Calculated properties

When BaMg3La2 (space group P4/mmm) (-4.5% uniaxial strain along [110]) is calculated with AM05, the density of states within about 0.2 eV of the Fermi energy is 0.887 states/eV per atom, the strain energy per atom is 9.996 meV/atom and the uniaxial stress (tension positive) is -2.145 GPa.

We ran DFT (r2SCAN) on TiV2Co6Sn3 (space group Immm) (at 4 GPa) and found that its cell volume per atom is 13.3 Å^3/atom.

We ran HSE03 on TiNH (space group F-43m) (+1.5% shear strain between [001] and [110]) (remark: without LO-TO splitting) and found that its maximum zone-center phonon frequency (no LO-TO splitting) is 1197 cm^-1.

When MoPt2 (space group Immm) (uniaxially strained by -1.5% along [100]) is calculated with DFT (LDA) (remark: without LO-TO splitting), the maximum zone-center phonon frequency (no LO-TO splitting) is 197 cm^-1.

We ran MS0 on CsRbIn2Br6 (space group Cm) and found that its E_f is -1.38 eV/atom.

We ran DFT (r2SCAN) on La2BiO2 (space group I4/mmm) (+1.6% biaxial strain in the (001) plane, other dimensions held) and found that its density of states within about 0.2 eV of the Fermi energy is 0.160 states/eV per atom, its strain energy per atom is 6.214 meV/atom and its average in-plane stress (σ_xx + σ_yy)/2 (tensile > 0) is 2.520 GPa.

When Y2Mn2CoCuGe4 (space group C222) is calculated with hybrid DFT (HSE06), the calculated E_g is 0.00 eV.

Experimentally, YPd2Sn (Fm-3m) at ambient pressure has a band gap of 0 eV (a metal, no gap). We ran DFT-PBEsol on Heusler YPd2Sn (at 5 GPa) and found that its calculated E_g is 0.00 eV.

When CsRb2MgBr5 (space group Immm) (+1.5% biaxial strain parallel to (100), zero out-of-plane strain) is calculated with hybrid DFT (HSE06), the calculated E_g is 4.91 eV.

When Mg3AuZn2 (space group P4/mmm) is calculated with PET-MAD-S 1.6 (machine-learned potential), the incompressibility is 62 GPa.

When CuGeP2 (space group I-42d) (under biaxial strain of -1% in the (001) plane) is calculated with DFT-PBEsol, the cell volume per atom is 18.2 Å^3/atom.

We ran DFT-PBEsol on GaAs (space group P63/mmc) (using the AlAs cell parameters) and found that its mean nearest-neighbour distance is 2.621 angstrom and its average Ga-site bond length (6 nearest neighbors) is 2.621 angstrom.

When Ba2N2Br (space group C2/c) (uniaxially strained by -0.8% along [100]) is calculated with HISS, the cell volume per atom is 24.8 Å^3/atom.

We ran DFT (r2SCAN) on W2IrPt (space group Cmmm) and found that its cell volume per atom is 15.1 Å^3/atom.

We ran SOGGA on CsLiCdSe2 (space group I-4m2) and found that its cell volume per atom is 27.1 Å^3/atom.

When ZrSn2Te6 (space group R-3) is calculated with HSE06+D3(BJ), the second-order elastic constant C33 is 49.93 GPa, the second-order elastic constant C44 is 1.72 GPa and the polycrystalline Poisson's ratio ν (Hill average) is 0.427.